Calculated properties

Co₅Li (space group P4/mmm)
functional: HSE06
magnetization M: 1.6 μB per atom

Na₂MnSnSTe₃ (space group Cm)
functional: PBEsol
magnetization M: 0.5 μB per atom

PtNi (space group R-3m)
functional: HISS
magnetization M: 0.7 μB per atom
measured: Ni0.5Pt0.5 (alloy, Fm-3m): saturation moment per atom = 0.22 μB (average moment per atom)

Fe5Co (space group Cmmm)
functional: r2SCAN
magnetization M: 2.5 μB per atom

FeB-type manganese monoboride (space group Pnma)
functional: LDA
magnetization M: 1.0 μB per atom
measured: saturation moment per atom = 0.96 μB

VPd7 (space group Fm-3m)
functional: r2SCAN
magnetization M: 0.2 μB per atom

PtPdNi₄ (space group F-43m), lattice fixed to that of MnPdNi₄
functional: HSE06
magnetization M: 0.6 μB per atom

CaCdVO4 (space group Cm)
functional: HSE06
magnetization M: 0.1 μB per atom

1T-VSe2 (space group P-3m1), -1.6% biaxial strain in the (0001) plane
functional: r²SCAN+D3(BJ)+SOC
magnetization M: 0.4 μB per atom

Al₃W₂V (space group P4/mmm), lattice fixed to that of Ta₃W₂V
functional: HSE06
magnetization M: 0.6 μB per atom

Sm2ZnIn (space group P4/mmm)
functional: PBEsol
magnetization M: 3.0 μB per atom

FeCoSn₄ (space group I422)
functional: BEEF-vdW
magnetization M: 0.4 μB per atom

NiPt₅Fe₂ (space group I4/mmm)
functional: WC
magnetization M: 1.1 μB per atom

TaWV2S8 (space group Pmm2), +2.4% biaxial strain in the (010) plane
functional: r²SCAN+D3(BJ)
magnetization M: 0.2 μB per atom

Co5Ge (space group P2/m)
functional: r2SCAN
magnetization M: 1.4 μB per atom

NbNiSi2 (space group P4/nmm)
functional: HSE06
magnetization M: 0.2 μB per atom

Ti₂PdAg (space group Fm-3m)
functional: PBEsol
magnetization M: 0.2 μB per atom

Cu₃Ni (space group Pm-3m), lattice fixed to that of Cu₃Al
functional: r2SCAN
magnetization M: 0.0 μB per atom

MnFeZn₄ (space group P4/mmm)
functional: PBEsol+SOC
magnetization M: 0.8 μB per atom

Ba₂IrZnO₆ (space group Fm-3m)
functional: r2SCAN
remark: not the ground state
magnetization M: 0.3 μB per atom

PdNO₂F₆ (space group Cmmm), pressure: 1.5 GPa
functional: PBEsol+SOC
magnetization M: 0.1 μB per atom

BaIrGeO₆ (space group P312)
functional: HSE06
remark: not the ground state
magnetization M: 0.3 μB per atom

NbMo₂CrO₆ (space group R3), lattice fixed to that of VMo₂CrO₆
functional: r2SCAN
remark: doubtful
magnetization M: 0.1 μB per atom

IrPdO₄ (space group Cmmm)
functional: r2SCAN
magnetization M: 0.2 μB per atom